DFT results

HSE predicts that a neutral V_S center (5-fold site) in monoclinic Sn₂Ge₃S₂Se₃ [Cm, #8] (supercell size: 50 atoms) has a calculated widest band gap in the vicinity of the Fermi level of 0.232 eV and a calculated HOMO-LUMO gap of 0.232 eV.

B3PW91 gives a Ga_Nb center in rhombohedral perovskite potassium niobate (site fraction 1/9) (remark: doubtful: the moment doesn't fit the electron count, so bands are partly filled on this k-mesh) a calculated widest band gap in the vicinity of the Fermi level of 3.181 eV, a calculated HOMO-LUMO gap of 0.000 eV, a total spin magnetic moment of the cell of 1 Bohr magnetons and a maximum atom-resolved spin moment of 0.081 Bohr magnetons.

GFN1-xTB (tight binding) predicts that trigonal W₂Mo₂SSe₇ [P3m1, #156] (remark: doubtful: it relaxed to a cell whose proportions differ from the given one's by over 8%) has a calculated widest band gap in the vicinity of the Fermi level of 0.523 eV and a calculated HOMO-LUMO gap of 0.523 eV.

In the lab, LaVO4 (P21/c) shows a band gap of 3.4 eV (monoclinic monazite, powder, 300 K, diffuse reflectance). rVV10 predicts that monoclinic lanthanum vanadate [P2₁/c, #14] has a calculated widest band gap in the vicinity of the Fermi level of 3.653 eV and a calculated HOMO-LUMO gap of 3.653 eV.

vdW-DF-C09 predicts that orthorhombic K₅H₄F [Immm, #71] has a calculated widest band gap in the vicinity of the Fermi level of 3.560 eV and a calculated HOMO-LUMO gap of 3.560 eV.

r²SCAN0 gives a neutral O interstitial in Li3NbO4 [Pmn21] (32-atom cell) a calculated widest band gap in the vicinity of the Fermi level of 7.135 eV and a calculated HOMO-LUMO gap of 7.135 eV.

HSE gives a neutral Hᵢ center in monoclinic ordered Sc₀.₈₇₅Ga₀.₁₂₅N [C2/m, #12] (supercell size: 32 atoms) a calculated widest band gap in the vicinity of the Fermi level of 1.142 eV and a calculated HOMO-LUMO gap of 0.000 eV.

r²SCAN+D3(BJ)-ATM+SOC gives Sc substituting for In in In2GeSiO7 [Cm] (1 in 6) a calculated widest band gap in the vicinity of the Fermi level of 3.505 eV and a calculated HOMO-LUMO gap of 3.505 eV.

HSE gives a Sn_Bi center in monoclinic Ca₂AlBiO₆ [P2₁/c, #14] (site fraction 1/4) (remark: doubtful) a calculated widest band gap in the vicinity of the Fermi level of 2.862 eV.

RS-DDH predicts that rhombohedral Al₆BP₇ [R3m, #160] has a calculated widest band gap in the vicinity of the Fermi level of 1.853 eV and a calculated HOMO-LUMO gap of 1.853 eV.

r²SCAN gives a Br_At center in rhombohedral Ca₂SbAt [R-3m, #166] (site fraction 1/7) a calculated widest band gap in the vicinity of the Fermi level of 1.583 eV and a calculated HOMO-LUMO gap of 1.583 eV.

HSE gives rhombohedral Ag₂SnGeBr₆ [R3, #146] a calculated widest band gap in the vicinity of the Fermi level of 3.463 eV and a calculated HOMO-LUMO gap of 3.463 eV.

Measurements on Ag2BiO3 (Pnn2) find an optical gap of 1.25 eV (roughly, at an unstated temperature, by spectroscopic ellipsometry, on a polycrystal). HSE predicts that a Zn_Ag center (3-fold site) in orthorhombic Ag₂BiO₃ [Pnn2, #34] (site fraction 1/8) has a calculated widest band gap in the vicinity of the Fermi level of 1.294 eV, a calculated HOMO-LUMO gap of 0.660 eV, a total spin magnetic moment of the cell of 1 Bohr magnetons and a maximum atom-resolved spin moment of 0.177 Bohr magnetons.

r²SCAN+rVV10 predicts that In substituting for Ga (site 2 of 2) in Ga3Al4BN8 [Cm] (1 in 12) has a calculated widest band gap in the vicinity of the Fermi level of 3.305 eV and a calculated HOMO-LUMO gap of 3.305 eV.

HSE predicts that a Li_P center in orthorhombic AgCu₂PS₄ [Pmn2₁, #31] (site fraction 1/4) (remark: doubtful: this method may have relaxed the cell to another structure than the given one) has a calculated widest band gap in the vicinity of the Fermi level of 1.547 eV and a calculated HOMO-LUMO gap of 0.051 eV.

HSE gives a Pb_Al center in cubic tetracalcium trialuminate [I-43m, #217] (site fraction 1/12) a calculated widest band gap in the vicinity of the Fermi level of 2.264 eV, a calculated HOMO-LUMO gap of 1.388 eV, a total spin magnetic moment of the cell of 1 Bohr magnetons and a maximum atom-resolved spin moment of 0.159 Bohr magnetons.

r²SCAN+D3(BJ)-ATM gives a neutral S vacancy in MgB2S4 [I4/m] (56-atom cell) a calculated widest band gap in the vicinity of the Fermi level of 2.228 eV and a calculated HOMO-LUMO gap of 2.228 eV.

HSE gives Br substituting for I in AuI [Fddd] (1 in 16) a calculated widest band gap in the vicinity of the Fermi level of 2.694 eV and a calculated HOMO-LUMO gap of 2.694 eV.

r²SCAN+D3(BJ)-ATM predicts that Cs2Al2As2O9 [P-1] has a calculated widest band gap in the vicinity of the Fermi level of 4.830 eV and a calculated HOMO-LUMO gap of 4.830 eV.

GGA-PBEsol predicts that a neutral N_Li center (next to 4 Li, 4 N and 2 V) in tetragonal lithium nitridovanadate [P4₂/nmc, #137] (supercell size: 48 atoms) has a calculated widest band gap in the vicinity of the Fermi level of 1.338 eV and a calculated HOMO-LUMO gap of 0.483 eV.

r²SCANh gives a Sc_Al center (site 2 of 2) in tetragonal Zn₃Al₂Sn₃N₈ [P-4, #81] (site fraction 1/4) a calculated widest band gap in the vicinity of the Fermi level of 1.820 eV and a calculated HOMO-LUMO gap of 1.820 eV.

r²SCAN+rVV10 gives wolframite indium niobate a calculated widest band gap in the vicinity of the Fermi level of 3.793 eV and a calculated HOMO-LUMO gap of 3.793 eV.

DD-RSH-CAM gives a Ti_Nb center in monoclinic SrAlNbO₅ [C2/c, #15] (site fraction 1/4) a calculated widest band gap in the vicinity of the Fermi level of 3.971 eV, a calculated HOMO-LUMO gap of 1.326 eV, a total spin magnetic moment of the cell of 1 Bohr magnetons and a maximum atom-resolved spin moment of 0.285 Bohr magnetons.

HSE gives a Bi_Si center in tetragonal MnAlSi [I4mm, #107] (site fraction 1/16) a calculated widest band gap in the vicinity of the Fermi level of 1.615 eV and a calculated HOMO-LUMO gap of 0.000 eV.

HSE predicts that an I_Te center (site 3 of 5) in a sheet of In₂Ga₄Te₅Se (site fraction 1/15) has a calculated widest band gap in the vicinity of the Fermi level of 1.883 eV and a calculated HOMO-LUMO gap of 0.000 eV.

HSEsol predicts that a Hg_Al center in tetragonal Al₂CS [P-4m2, #115] (site fraction 1/16) (remark: doubtful) has a calculated widest band gap in the vicinity of the Fermi level of 0.641 eV.

B3LYP predicts that a Ba_Y center in hexagonal YH₃O₃ (site fraction 1/4) (remark: doubtful: the moment doesn't fit the electron count, so bands are partly filled on this k-mesh) has a calculated widest band gap in the vicinity of the Fermi level of 4.955 eV, a calculated HOMO-LUMO gap of 0.000 eV, a total spin magnetic moment of the cell of 0.750 Bohr magnetons and a maximum atom-resolved spin moment of 0.045 Bohr magnetons.

GGA-PBEsol gives a neutral V_Cd center in orthorhombic CdHgZn₂Se₄ [Pmm2, #25] (supercell size: 32 atoms) a calculated widest band gap in the vicinity of the Fermi level of 0.492 eV and a calculated HOMO-LUMO gap of 0.000 eV.

GGA-PBEsol gives a P_Ge center in monoclinic GeSi₅ [C2, #5] (site fraction 1/8) a calculated widest band gap in the vicinity of the Fermi level of 0.303 eV and a calculated HOMO-LUMO gap of 0.000 eV.

Experimentally, undoped HfS2 (1T layered, P-3m1) has a band gap of 2.0 eV. CAM-B3LYP gives a Cu_Hf center in 1T-hafnium disulfide [P-3m1, #164] (site fraction 1/9) (remark: doubtful: the moment doesn't fit the electron count, so bands are partly filled on this k-mesh) a calculated widest band gap in the vicinity of the Fermi level of 1.121 eV, a calculated HOMO-LUMO gap of 0.000 eV, a total spin magnetic moment of the cell of 1.5 Bohr magnetons and a maximum atom-resolved spin moment of 0.454 Bohr magnetons.

HSE predicts that monoclinic ordered In₂S₁.₅Se₁.₅ [Cm, #8] has a calculated widest band gap in the vicinity of the Fermi level of 1.802 eV and a calculated HOMO-LUMO gap of 1.802 eV.

HSE predicts that a neutral V_O center (site 3 of 3) in orthorhombic SrCaAl₄O₈ [Imm2, #44] (supercell size: 42 atoms) has a calculated widest band gap in the vicinity of the Fermi level of 4.031 eV and a calculated HOMO-LUMO gap of 4.031 eV.